According to DFT-PBE, the (100) surface of Si3C2Ge [I-4m2] (8.2 Å film) has a work function of 4.48 eV. According to DFT-PBEsol, the (0001) surface of W4Re [R-3m] (13.6 Å film) has a work function of 4.06 eV. At the DFT-PBE level, a (10-10)-oriented ordered Sn0.5Si0.5C surface [P6_3mc, #186] (d_slab = 8.7 Å) shows a work function of 4.83 eV. According to PBE+D3(BJ), a sheet of TaSnS2Se2 [P2/m] (1 layer) has a work function of 5.32 eV. Measurements on PbS (Fm-3m) find a work function of 4.8 eV. According to optB86b-vdW, the (110) surface plane of galena (PbS) (d_slab = 6.3 Å) has a work function of 4.45 eV. Experimentally, C (graphene, P63/mmc) has a work function of 4.34 eV (monolayer, film). According to vdW-DF-cx, a 2D sheet of graphite (C) [P6_3/mmc, #194] (thickness 1 layer) has a work function of 4.34 eV. At the DFT-PBEsol level, a (110)-oriented L21 AlNbRu2 surface (d_slab = 6.5 Å) shows a work function of 4.61 eV. At the DFT-PBE level, a (100)-oriented As2BaCoCu surface [I-4m2, #119] (d_slab = 4.1 Å) shows a work function of 4.26 eV. At the DFT-PBE level, the neutral point defect Se_{Te} (site 1 of 2) in a sheet of Hf4S3SeTe4 (supercell of 36 atoms) (remark: doubtful) shows a work function of 4.60 eV. According to AM05, a (010)-oriented HfNTi surface [Cmmm, #65] (d_slab = 3.7 Å) has a work function of 3.19 eV. Measurements on TaSi2 (P6222) find a work function of 4.71 eV (298 K). According to vdW-DF-cx, the (0001) surface of C40 TaSi2 [P6222] (8.7 Å film) has a work function of 4.34 eV. Experiment gives Rh (phase not stated) a work function of 4.8 eV (polycrystal, from Richardson plot, thermionic emission). At the optB88-vdW level, a (10-11)-oriented hcp Rh surface [P6_3/mmc, #194] (d_slab = 8.3 Å) shows a work function of 5.10 eV. According to HSEsol, a 2D sheet of CrS4Ti [P2/m, #10] (thickness 1 layer) (remark: doubtful: this k-mesh is coarse for a metal) has a work function of 6.64 eV. According to vdW-DF-cx, a (001)-oriented N3Ta2Ti surface [I4/mmm, #139] (d_slab = 19.5 Å) has a work function of 2.79 eV. According to DFT (LDA), a slab cut parallel to the (110) plane of AlCu (film thickness ~14 Å) has a work function of 4.68 eV. At the DFT (r2SCAN) level, a (001)-oriented Al2Cu surface [P2/m, #10] (d_slab = 6.6 Å) shows a work function of 4.33 eV. In experiments on IrSi (Pnma), the work function is 5.08 eV (photoemission in UHV). According to DFT-PBE, a (001)-oriented IrSi surface [P2_13, #198] (d_slab = 7.1 Å) has a work function of 4.68 eV. At the DFT-PBEsol level, a (110)-oriented LiPtSc2 surface [Fm-3m, #225] (d_slab = 9.2 Å) shows a work function of 3.79 eV. According to DFT (r2SCAN), a (010) film of PtNiGeSi (about 12 Å thick, with Ir for the outermost Pt) has a work function of 4.82 eV. At the DFT-PBE level, a (010)-oriented SiTi surface [Cmmm, #65] (d_slab = 8.1 Å) shows a work function of 3.60 eV. According to DFT-PBEsol, a (100)-oriented MoN5Ti4 surface [C2/m, #12] (d_slab = 8.6 Å) has a work function of 4.03 eV. At the DFT-PBEsol level, a (11-20)-oriented MoN2Nb surface [P-6m2, #187] (d_slab = 7.3 Å) shows a work function of 4.13 eV. According to DFT-PBE, the (110) surface of NiCu5 [P4/mmm] (5.3 Å film) has a work function of 4.75 eV. According to DFT-PBE, a (110)-oriented FeNbZn2 surface [P4/mmm, #123] (d_slab = 5.8 Å) has a work function of 4.20 eV. According to DFT-PBE, a (100)-oriented FeNi2 surface [I4/mmm, #139] (d_slab = 6.3 Å) has a work function of 4.30 eV. At the DFT-PBE level, the (110) surface of TaTi [Pm-3m] (6.9 Å film) shows a work function of 4.69 eV. At the DFT (LDA) level, a 2D sheet of HfTe2 [P6_3mc, #186] (thickness 1 layer) shows a work function of 4.99 eV. At the DFT (r2SCAN) level, a (11-20)-oriented AsCdGeP surface [R3m, #160] (d_slab = 6.1 Å) shows a work function of 5.16 eV. At the WC level, the (001) surface of PdNiGe [P4/nmm] (18.9 Å film) shows a work function of 4.30 eV. According to DFT-PBEsol, a slab cut parallel to the (001) plane of Al5Co (approx. thickness: 13 Å, orientation: {111} (parent cubic basis), substitution: Fe for outermost Al) has a work function of 4.70 eV. According to PW91, the (100) surface of Sc3Ga2N5 [C2/m] (4.5 Å film) has a work function of 3.41 eV. At the optB88-vdW level, a (100)-oriented GeSiW surface [I4mm, #107] (d_slab = 8.1 Å) shows a work function of 4.92 eV.